[GGA-PBEsol] KNiGaF6 (space group P312, No. 149), ++− spin pattern: magnetic moment per atom = 0.1 μB/atom
[HSE12] Mn2Fe3Co2 (space group Cm, No. 8), shear strain of +5.4% between the [010] and [001] directions: magnetic moment per atom = 2.8 μB/atom
[MVS] USSe (space group Pnma, No. 62), ε = +1.5% along [100], all other strain components zero (remark: doubtful: the cells may be in different spin or electronic states, so their differences needn't come from the stated change): maximum local spin moment = 2.051 Bohr magnetons
[GGA-PBEsol] In2GaAl2As5 (space group I-4m2, No. 119), at the lattice parameters of In2GaAl2Sb5: C44 = 27.20 GPa, ν (Hill average) = 0.023, aggregate compressional wave velocity VP = 3.615 km/s, polycrystalline shear wave velocity = 2.526 km/s, elastic Debye temperature θD = 259.4 K
[PBEsol+D3] In4BAs3Sb2 (space group R3m), +0.5% biaxial strain in the (11-20) plane: calculated Eg = 0.0 eV
[GGA-PBEsol] gamma-MgH2 (space group Pbcn): calculated Eg = 3.4 eV
[GGA-PBEsol] Zr8W (space group I4/mmm, No. 139), biaxial ε∥ = -0.5%, (001) plane: average DOS within approximately ±0.2 eV of the Fermi level = 1.540 states/eV per atom, strain-induced change in total energy = 0.370 meV atom⁻¹, ⟨σ∥⟩ (tension positive) = -0.517 GPa
[GGA-PBEsol] Fe5Al6 (space group Immm, No. 71), biaxial ε∥ = +1%, (010) plane: average DOS within approximately ±0.4 eV of the Fermi level = 0.916 states/eV per atom, DOS spin polarization near EF = -44.13 %, maximum local spin moment = 1.743 Bohr magnetons, strain-induced change in total energy = 2.009 meV atom⁻¹, ⟨σ∥⟩ (tension positive) = 2.236 GPa
[r2SCAN+rVV10] boron monophosphide (space group P63/mmc, No. 194): harmonic average of the effective mass of holes over crystal directions = 0.352 mₑ
[PET-OMat-S (machine-learned potential)] Cu2ZnZrSe4 (space group Aem2, No. 39): volume = 24 Å3/atom
[PBEsol+DMFT] Fe4PtNi (space group P6/mmm), -1% biaxial strain in the (0001) plane: largest long-lived d-shell local moment in the paramagnetic state = 1.635 Bohr magnetons, instantaneous d-shell moment (maximum over sites) = 2.284 Bohr magnetons
[r2SCAN+D3(BJ)] elemental sulfur (space group P21/c, No. 14), biaxial ε∥ = +1%, (010) plane: volume = 25 Å3/atom; vs experimental value: unstrained S (P21/c): volume 24.41 Å³/atom (diffraction)
[r²SCAN] MnPd8 (space group I4/mmm, No. 139), biaxial ε∥ = -1%, (110) plane: average DOS within approximately ±0.2 eV of the Fermi level = 0.867 states/eV per atom, DOS spin polarization near EF = -28.61 %, maximum local spin moment = 4.250 Bohr magnetons, strain-induced change in total energy = 1.690 meV atom⁻¹, ⟨σ∥⟩ (tension positive) = -1.761 GPa
[PET-OMAD-S (machine-learned potential)] Zn2CdHg2Se2Te3 (space group P1, No. 1), Cm ordering, 46% unlike pairs: volume = 29 Å3/atom
[PET-OMAD-S (machine-learned potential)] LaScAg2Cd2As4 (space group P3m1): C44 = 15.22 GPa, ν (Hill average) = 0.359, aggregate compressional wave velocity VP = 3.849 km/s, polycrystalline shear wave velocity = 1.803 km/s, elastic Debye temperature θD = 216.1 K
[HSE06+D3(BJ)] SnTeS4 (space group P-1, No. 2): calculated Eg = 1.5 eV
[r2SCAN+rVV10] Ge7SiC8 (space group R3m, No. 160): average DOS within approximately ±0.4 eV of the Fermi level = 0.143 states/eV per atom
[HSE] CdPdPtGe2 (space group I-4m2, No. 119): average DOS within approximately ±0.2 eV of the Fermi level = 0.286 states/eV per atom
[GGA-PBEsol] RbNa5As2 (space group P3m1, No. 156): volumetric mass density = 2.581 g/cm3, average nearest-neighbour interatomic distance = 3.012 angstrom, unit-cell parameter a = 5.079 angstrom, avg. 1NN shell distance (Na site) = 3.276 angstrom
[DFT-LDA] FeCo10Ni (space group Pmm2), at 20 GPa: average DOS within approximately ±0.4 eV of the Fermi level = 1.438 states/eV per atom, DOS spin polarization near EF = 5.78 %, maximum local spin moment = 1.488 Bohr magnetons
[WC] TiPdNiGa (space group F-43m): average DOS within approximately ±0.2 eV of the Fermi level = 0.832 states/eV per atom, Fermi-surface average of vF = 2.837 10⁵ m/s
[PET-MAD-S 1.6 (machine-learned potential)] CuNbO3 (space group C2/m, No. 12), +1.5% [001] uniaxial strain: volume = 14 Å3/atom; vs experimental value: unstrained CuNbO3 (C2/m): volume 13.54 Å³/atom (diffraction)
[PET-OMat-S+D3(BJ) (machine-learned potential)] Mg2CdCl6 (space group C2/m, No. 12): volume = 23 Å3/atom
[GGA-PBEsol] CsRbZn2Bi2 (space group P4mm): C33 = 20.10 GPa, C44 = 6.47 GPa, ν (Hill average) = 0.259, aggregate compressional wave velocity VP = 2.186 km/s, polycrystalline shear wave velocity = 1.247 km/s, elastic Debye temperature θD = 127.9 K
[GGA-PBEsol] GaAl3P4 (space group Pmm2, No. 25), +1.5% (100) biaxial strain, out-of-plane dimension fixed: strain-induced change in total energy = 5.593 meV atom⁻¹, ⟨σ∥⟩ (tension positive) = 2.938 GPa
[GGA-PBEsol] MnNi2In3 (space group P4/mmm), at 4.5 GPa: average DOS within approximately ±0.4 eV of the Fermi level = 0.532 states/eV per atom, maximum local spin moment = 3.067 Bohr magnetons
[MS1] InNi4Ga3 (space group R-3m, No. 166): average DOS within approximately ±0.2 eV of the Fermi level = 0.439 states/eV per atom
[r²SCAN] Co8Ag (space group I4/mmm, No. 139): average DOS within approximately ±0.2 eV of the Fermi level = 0.941 states/eV per atom, DOS spin polarization near EF = -74.33 %, maximum local spin moment = 1.966 Bohr magnetons
[r²SCAN] Cs2Ba2AsSb (space group P4mm, No. 99): minimum optical phonon frequency ω_min at the Γ point (imaginary modes negative) = 19.22 cm-1
[r2SCAN-L] TaRh2B4 (space group Immm, No. 71): formation enthalpy = -0.5 eV/atom
[GGA-PBEsol] Pt2Ag5Au5 (space group Pmmm), -2% uniaxial strain along [010]: average DOS within approximately ±0.4 eV of the Fermi level = 0.383 states/eV per atom, applied uniaxial stress (σ > 0 for tension) = -1.554 GPa
[AM05] TaNbAsO7F (space group Amm2): average DOS within approximately ±0.4 eV of the Fermi level = 0.166 states/eV per atom